Calculated properties

Task: estimate the DFT-r2SCAN result for hexagonal La2O2S (P-3m1) (+4.5% isotropic strain within the (0001) plane).
Answer: volume 20.8 Å³/atom
Measurements on unstrained La2O2S (P-3m1) find a volume of 19.70 Å³/atom (diffraction).

Q: What does DFT-HSE06 give for rhombohedral Al4C3?
A: The calculated band gap is 2.19 eV.
When Al4C3 (R-3m) is measured, the band gap is 2.0 eV (approximate value).